Simulation summary

compound & space group & system & functional & remark & result & experiment \\
\hline
Ba$_6$SnS$_8$ & Fm-3m & - & PET-MAD-S 1.6 (machine-learned potential) & - & shear modulus (Hill average) 23.95 GPa; Young's modulus (Hill average) 60.42 GPa; elastic constant C11 87.79 GPa; elastic constant C12 19.38 GPa; elastic constant C44 18.80 GPa; Poisson's ratio (Hill average) 0.261 & - \\
GaAlBAs$_3$ & P3m1 & -3% biaxial strain parallel to (0001) & HSE & - & calculated band gap 1.1 eV & - \\
CsRb2I3 & P-3m1 & - & rSCAN & - & hole mass (harmonic mean over directions) 1.245 m_e & - \\
scheelite CaWO$_4$ & - & uniaxial [001] strain of +3% & HSE06+BSE & - & binding energy of the lowest direct exciton 1.561 eV; energy of the lowest bright exciton 4.647 eV; refractive index at 589 nm with excitons 2.006 & unstrained CaWO4 (scheelite, I41/a): refractive index = 1.92 (at 589 nm, mean index) \\
Ca$_2$AgAs & Fm-3m & - & MACE-MPA-0 (machine-learned potential) & without LO-TO splitting & highest zone-center phonon frequency 166 cm-1 & - \\
CoPtSi$_2$ & Pmn2$_1$ & - & SevenNet-l3i5 (machine-learned potential) & - & lowest optical phonon at the zone centre (negative if imaginary) 51.51 cm⁻¹ & - \\
Sr$_2$RhAg & P4/mmm & - & HSE & - & mean Fermi velocity 7.611 10⁵ m/s; shear modulus (Hill average) 15.37 GPa; Young's modulus (Hill average) 40.64 GPa; elastic constant C11 54.51 GPa; elastic constant C12 33.14 GPa; elastic constant C13 27.95 GPa & - \\
SbF$_3$ & Ama2 & under 2 GPa pressure & GW (G₀W₀@PBEsol) & doubtful: the step to a band edge, which was taken from another method's bands, may not hold here & calculated band gap 6.7 eV & SbF3 (Ama2) at ambient pressure: optical gap = 4.3 eV (UV-vis-NIR absorption edge) \\
NbSi$_5$C$_4$Ge$_2$ & P3m1 & - & r²SCAN & - & volume 14 Å³/atom & - \\
Nb$_5$Cr & Cmmm & -3.6% biaxial (010) strain at constant perpendicular cell length & r²SCAN & - & lowest optical phonon at the zone centre (negative if imaginary) 129.1 cm⁻¹ & - \\
HfSSe & P3m1 & under 8 GPa pressure & r2SCAN+D3(BJ) & - & change in volume -13.56 % & - \\
InCu$_2$PSe$_4$ & I-42m & - & GGA-PBEsol & - & volume 23 Å³/atom & - \\
Gd$_2$Si$_2$O$_7$ & C2/m & - & PBEsol+U & - & largest spin moment on one atom 6.847 μB & - \\
BiSbNb2O8 & P-1 & - & r2SCAN+D3(BJ)-ATM & - & hole mass (harmonic mean over directions) 1.831 m_e & - \\
MgTi$_2$Ir$_3$ & P4/mmm & - & r2SCAN+D3(BJ)-ATM & - & formation energy -0.9 eV/atom & - \\
Cu2ZnSnSe4 & I-42m & - & optB88-vdW & - & calculated band gap 0.0 eV & Cu2ZnSnSe4 (I-4): band gap = 1.0 eV (direct) \\
Heusler MnRh$_2$Al & - & - & LAK & - & net magnetic moment 1.1 μB/atom & - \\
Ir$_2$PdAl$_3$ & P4/mmm & - & GGA-PBEsol & - & volume 14 Å³/atom & - \\
K$_2$NaLiTeSe & I2$_1$2$_1$2$_1$ & - & r²SCAN & - & static dielectric constant 10 & - \\
Cs2OsO2F4 & C2/m & -1.2% uniaxial strain along [001] & SevenNet-l3i5 (machine-learned potential) & - & energy relative to the unstrained cell 0.147 meV/atom; uniaxial stress, positive in tension -0.194 GPa & - \\
Y$_3$Co$_2$Ga & P4/mmm & -2.25% biaxial strain parallel to (001) & r²SCAN & - & lowest optical phonon at the zone centre (negative if imaginary) 80.48 cm⁻¹ & - \\
CaO3 & Aea2 & - & vdW-DF3-opt2 & - & calculated smallest direct gap 2.280 eV & - \\
Si$_5$C & P3m1 & +1.6% biaxial strain parallel to (0001) & GGA-PBEsol & - & volume 17 Å³/atom & - \\
SrPdF$_6$ & R-3 & - & CAM-B3LYP & - & calculated smallest direct gap 8.011 eV & - \\
Hf$_4$PtPd & P4/mmm & - & PET-OMAD-S (machine-learned potential) & - & formation energy -0.6 eV/atom & - \\
B$_2$Al$_4$P$_5$As & P3m1 & -0.75% biaxial strain parallel to (0001) & CHGNet 0.3.0 (machine-learned potential) & without LO-TO splitting & highest zone-center phonon frequency 680 cm-1 & - \\
Pd$_6$HfSn & Fm-3m & - & TM & - & volume 16 Å³/atom & - \\
CaCu$_2$GaAl & I-4m2 & - & GGA-PBEsol & - & bulk modulus 80 GPa & - \\
Au$_2$CdGeSe$_2$Te$_2$ & Fmm2 & lattice parameters set to Ag$_2$CdGeSe$_2$Te$_2$ values & EV93 & - & density of states within about 0.2 eV of the Fermi level 0.067 states/eV per atom & - \\
NaCaAsO$_4$ & I-4 & - & MGGAC & - & calculated smallest direct gap 4.637 eV & - \\
stannite-type Cu$_2$HgSnSe$_4$ & - & - & PET-OMAD-S+D3(BJ) (machine-learned potential) & - & mean lattice thermal conductivity at 300 K 1.272 W/(m K); lattice thermal conductivity across the c axis at 300 K 1.433 W/(m K); lattice thermal conductivity along the c axis at 300 K 0.950 W/(m K); mean lattice thermal conductivity at 300 K with a single isotope of each element 1.278 W/(m K) & - \\
Na3As-type Na$_3$P & - & - & PET-OMAD-S (machine-learned potential) & - & shear modulus (Hill average) 14.64 GPa; Young's modulus (Hill average) 36.63 GPa; elastic constant C11 48.05 GPa; elastic constant C12 20.34 GPa; elastic constant C13 6.10 GPa; elastic constant C33 59.72 GPa & - \\